* La2IrAg in P21/m: DFT-r2SCAN a-axis length 6.166 Å, b-axis length 4.482 Å, c 8.371 Å, crystal density 8.918 g cm⁻³, average nearest-neighbour interatomic distance 2.904 Å, lattice angle β of the conventional cell 111.5 deg
* PdGeS₄ in No. 10, under 8 GPa pressure: r²SCAN+rVV10 a-axis length 5.869 Å, b-axis length 3.374 Å, c 5.493 Å, crystal density 5.004 g cm⁻³, average nearest-neighbour interatomic distance 2.348 Å, distance from palladium to the closest atom in its first coordination shell 2.355 Å
* IrIn6 in P4/mmm, -1.5% biaxial strain in the (110) plane: DFT-r2SCAN a-axis length 4.606 Å, c 7.876 Å, crystal density 8.763 g cm⁻³, average nearest-neighbour interatomic distance 2.888 Å, distance from iridium to the closest atom in its first coordination shell 2.765 Å, d_max from Ir to its first coordination shell 2.765 Å
* Sr₂AgZn in No. 38: DFT-r2SCAN a-axis length 4.579 Å, b-axis length 4.613 Å, c 11.99 Å, crystal density 4.569 g cm⁻³, average nearest-neighbour interatomic distance 3.035 Å
* Co₂HfSi₂ in No. 139: DFT-r2SCAN a-axis length 3.699 Å, c 9.548 Å, crystal density 8.960 g cm⁻³, average nearest-neighbour interatomic distance 2.347 Å
* Al₃BP₂As₂ in No. 25: DFT-r2SCAN a-axis length 3.741 Å, b-axis length 3.762 Å, c 10.96 Å, crystal density 3.266 g cm⁻³, average nearest-neighbour interatomic distance 2.292 Å
* Cd4Zn2Se2Te3S in P1, +1% biaxial strain in the (100) plane: DFT-HSE06 a-axis length 7.040 Å, b-axis length 7.603 Å, c 7.606 Å, crystal density 5.403 g cm⁻³, average nearest-neighbour interatomic distance 2.554 Å, distance from zinc to the closest atom in its first coordination shell 2.382 Å
* ordered Ge₀.₅Si₀.₅SSe in No. 5: DFT-r2SCAN a-axis length 8.146 Å, b-axis length 9.110 Å, c 5.667 Å, crystal density 3.535 g cm⁻³, average nearest-neighbour interatomic distance 2.201 Å, lattice angle β of the conventional cell 133.8 deg
* Br₂ICl in No. 12, (001)-plane biaxial strain: +3%: HSE06+D3 a-axis length 17.61 Å, b-axis length 7.371 Å, c 4.957 Å, crystal density 3.496 g cm⁻³, average nearest-neighbour interatomic distance 2.507 Å, distance from bromine to the closest atom in its first coordination shell 2.377 Å
* RbKCa2Sb2 in P4mm: DFT-r2SCAN a-axis length 5.362 Å, c 8.381 Å, crystal density 3.089 g cm⁻³, average nearest-neighbour interatomic distance 3.319 Å, average distance d_avg from Ca to the 4 nearest atoms 3.158 Å
* NiAs-type niobium(II) sulfide: DFT-r2SCAN a-axis length 3.296 Å, c 6.633 Å, crystal density 6.652 g cm⁻³, average nearest-neighbour interatomic distance 2.524 Å, average distance d_avg from Nb to the 6 nearest atoms 2.524 Å [expt.: a = 3.33, c = 6.39 Å (NiAs type)]
* Hf2Ge in I4/mcm: DFT-r2SCAN a-axis length 6.596 Å, c 5.294 Å, crystal density 12.39 g cm⁻³, average nearest-neighbour interatomic distance 2.764 Å [expt.: a = 6.596, c = 5.291 Å (polycrystal, X-ray powder diffraction)]
* BeS in P42/mnm, -0.5% uniaxial strain along [001]: DFT-r2SCAN a-axis length 5.920 Å, c 3.445 Å, crystal density 2.260 g cm⁻³, average nearest-neighbour interatomic distance 2.084 Å, distance from beryllium to the closest atom in its first coordination shell 2.084 Å, d_max from Be to its first coordination shell 2.135 Å [expt.: unstrained BeS (ZnS type, F-43m): density 2.36 g/cm³]
* SrRuTeO6 in P312: DFT-HSE06 a-axis length 5.219 Å, c 5.381 Å, crystal density 5.394 g cm⁻³, average nearest-neighbour interatomic distance 2.005 Å, distance from strontium to the closest atom in its first coordination shell 2.554 Å, d_max from Sr to its first coordination shell 2.554 Å
* ordered W₀.₅Mo₀.₅Pt in No. 47: DFT-r2SCAN a-axis length 2.715 Å, b-axis length 4.139 Å, c 5.433 Å, crystal density 18.22 g cm⁻³, average nearest-neighbour interatomic distance 2.714 Å
* SnBiO₂Br in No. 107: r²SCAN+rVV10 a-axis length 3.899 Å, c 13.07 Å, crystal density 7.349 g cm⁻³, average nearest-neighbour interatomic distance 2.472 Å